Computed values

AlGa2B2As5 in Cm, -0.5% (010) biaxial strain by MACE-MPA-0 (machine-learned potential) → strain energy per atom 0.459 meV per atom, ⟨σ∥⟩ (tension positive) -0.768 GPa
Ru2PtCoSi5 in P3m1 by vdW-DF-cx (remark: doubtful: it includes the strain energy of another functional's geometry) → ΔEf -0.3 eV atom⁻¹
ScCs2Cl5 in P4/mmm by DFT-r2SCAN → average volume per atom 35 A^3/atom
ZrFe2Ge2 in I4/mmm, in the unit cell of Fe2ZrSi2 by DFT-PBEsol → electronic DOS in a window of about ±0.2 eV centered on the Fermi energy 0.791 states/eV per atom
ordered Hf0.5Ti0.5Zr2Si2 in P4/m, -2% (001) biaxial strain by rev-vdW-DF2 → electronic DOS in a window of about ±0.2 eV centered on the Fermi energy 0.915 states/eV per atom
TiSi3TaC5 in P3m1 by DFT-r2SCAN → cell length a 3.186 Å, lattice parameter c 13.29 Å, ρ 5.301 g/cm^3, ⟨dNN⟩ 1.931 Å
orthopyroxene MgGeO3 by DFT-r2SCAN → computed band-gap energy 3.8 eV [observed: optical gap = 5.68 eV (polycrystal, 295 K, diffuse reflectance)]
C4H5NO4Se in P-1 by DFT (LDA) → computed Eg^dir 2.555 eV
C22H17N in C2, P = 2 GPa by PET-OMAD-S+D3(BJ) (machine-learned potential) → average volume per atom 8 A^3/atom [observed: C22H17N (C2) at ambient pressure: volume = 9.67 Å³/atom (133 K, diffraction)]
Ni2Ir5Si2Ge2 in P3m1 by DFT-r2SCAN → average volume per atom 14 A^3/atom
CS2 in Pa-3 by SCAN+rVV10 → computed Eg^dir 3.480 eV
ordered ZnSi0.25Ge0.75O3 in Cm, +2% (010) biaxial strain by rigid-ion Morse (force field) → average volume per atom 14 A^3/atom
Sn3Si2 in R-3m, at 2 GPa by DFT-HSE06 (remark: doubtful) → computed Eg^dir 0.262 eV
WTa2Ge2 in P4/mbm, +1.5% (001) biaxial strain by mBEEF → electronic DOS in a window of about ±0.2 eV centered on the Fermi energy 0.559 states/eV per atom
YLu2TaO7 in Cmcm, +2.25% biaxial strain in the (001) plane by TPSS → computed Eg^dir 3.511 eV
NbAg in P4/nmm by DFT (LDA) (remark: doubtful: it includes the strain energy of another functional's geometry) → ΔEf 0.2 eV atom⁻¹
ordered CdS0.25Se0.5Te0.25 in Pmm2, P = 2 GPa by DFT-PBEsol → electron band mass 0.06 m_e
MnTiSe8 in P422 by r²SCAN+rVV10 → electronic DOS in a window of about ±0.2 eV centered on the Fermi energy 0.180 states/eV per atom
RhCoZrMg in P-42m by DFT-HSE06 → ΔEf -0.4 eV atom⁻¹
H2Hg2O3 in P-3m1 by BEEF-vdW → average volume per atom 13 A^3/atom
ordered Sc2Te0.25Se0.75 in I4mm, in the unit cell of Sc8TeS3 by DFT-PBEsol → electronic DOS in a window of about ±0.4 eV centered on the Fermi energy 0.879 states/eV per atom
Hf3WS4Se4 in R3m by PET-MAD-S 1.6 (machine-learned potential) → average volume per atom 23 A^3/atom
In3PBi2 in P4/mmm by DFT-r2SCAN → average volume per atom 26 A^3/atom
Ga4Ni4Ru3FeMn4 in P-43m by DFT-HSE06 (remark: doubtful) → ΔEf -0.3 eV atom⁻¹